When GaF3 [R-3c] (on the r2SCAN structure) is calculated with DD-RSH-CAM with spin-orbit coupling, the calculated band gap is 12.07 eV. As measured, it has a band gap of 9.8 eV.

When chalcopyrite AgGaSe₂ is calculated with rev-vdW-DF2, the calculated band gap is 0.13 eV. Experimentally, it has a band gap of 1.77 eV (optical transmission edge).

We ran optB88-vdW on perovskite KNiF3 [Pm-3m] and found that its calculated band gap is 1.58 eV. Experimentally, KNiF3 (Pm-3m) has a band gap of 6.2 eV (cubic perovskite, approximate value).

When lacunar spinel GaMo₄S₈ [No. 216] (using the r²SCAN-relaxed structure) is calculated with r2SCAN+DMFT at 600 K, paramagnetic, the calculated band gap is 0.00 eV.

We ran LC-ωPBE on rock-salt LiCl (using the r²SCAN-relaxed structure) and found that its calculated band gap is 13.23 eV. As measured, it has a band gap of 9.4 eV (rock salt, mostly low-temperature values).

We ran r2SCANh on monoclinic Rb₃Nb₂AsSe₁₁ [No. 9] (at the r2SCAN+rVV10 geometry) and found that its calculated band gap is 1.97 eV.

When argyrodite Ag₈GeS₆ is calculated with RPBE (remark: it relaxed far from the starting structure), the calculated band gap is 0.74 eV. In experiments on it, the band gap is 1.4 eV (single crystal).

When rock-salt RbF (using the r²SCAN-relaxed structure) is calculated with LC-ωPBE, the calculated band gap is 13.25 eV. Measurements on it find a band gap of 10.3 eV.